DFT results

o-TbMnO₃ / HSE06+D3 (remark: 4f levels left out) / calculated least direct gap: 3.01 eV [measured: smallest direct gap = 1.7 eV (single crystal, 295 K, ellipsometry)]